{"formula": "BaYCuTe3", "sg": "Cmcm", "xc": "DFT-HSE06", "theoretical least direct gap [eV]": 1.50}
{"formula": "CaY₂Ge₄O₁₂", "sg": "P4/nbm, #125", "xc": "DFT-HSE06", "theoretical least direct gap [eV]": 5.31}
{"formula": "AcSiS₃", "sg": "P2₁/c, #14", "xc": "r2SCANh", "theoretical least direct gap [eV]": 3.86, "theoretical band gap with spin-orbit coupling [eV]": 3.72, "density [g/cm³]": 4.68, "energy above competing phases [meV/atom]": -21}
{"formula": "Mg4Te3S", "sg": "Pmm2", "xc": "DFT-HSE06", "theoretical least direct gap [eV]": 2.73}
{"formula": "CaB₄ (calcium tetraboride)", "sg": "Pnma, #62", "xc": "DFT-HSE06", "theoretical least direct gap [eV]": 0.98}
{"formula": "PtAlO4", "sg": "I41md", "xc": "DFT-HSE06", "theoretical least direct gap [eV]": 0.44}
{"formula": "Ga2Te3", "sg": "Cc", "xc": "r2SCANh", "theoretical least direct gap [eV]": 1.71, "theoretical band gap with spin-orbit coupling [eV]": 1.26, "density [g/cm³]": 5.43, "energy above competing phases [meV/atom]": -3, "experiment": "Ga2Te3 (defect zincblende, F-43m): band gap 1.35 eV; Ga2Te3 (α, F-43m): density 5.57 g/cm³ (300 K)"}
{"formula": "Na₂BaGeO₄", "sg": "I4̄2m, #121", "xc": "DFT-HSE06", "theoretical least direct gap [eV]": 5.35, "theoretical band gap with spin-orbit coupling [eV]": 5.29, "density [g/cm³]": 4.47, "energy above competing phases [meV/atom]": 12}
{"formula": "baddeleyite-type hafnium oxide", "xc": "PBE0", "theoretical least direct gap [eV]": 6.55, "density [g/cm³]": 10.08, "energy above competing phases [meV/atom]": -380, "experiment": "smallest direct gap 5.61 eV (monoclinic, powder, 300 K, diffuse reflectance), density 10.108 g/cm³ (monoclinic, baddeleyite type, 298 K, X-ray density)"}
{"formula": "Na₂Ni₇O₁₄", "sg": "P1̄, #2", "xc": "r2SCANh", "theoretical least direct gap [eV]": 1.53, "density [g/cm³]": 4.28, "energy above competing phases [meV/atom]": 50}
{"formula": "AgIn₂AsTe₂", "sg": "I4̄m2, #119", "xc": "DFT-HSE06", "theoretical least direct gap [eV]": 0.52, "theoretical band gap with spin-orbit coupling [eV]": 0.32}
{"formula": "wurtzite LiBr", "sg": "P63mc", "xc": "DFT-HSE06", "theoretical least direct gap [eV]": 6.21, "experiment": "LiBr (rock salt, Fm-3m): band gap 7.6 eV (mostly low-temperature values)"}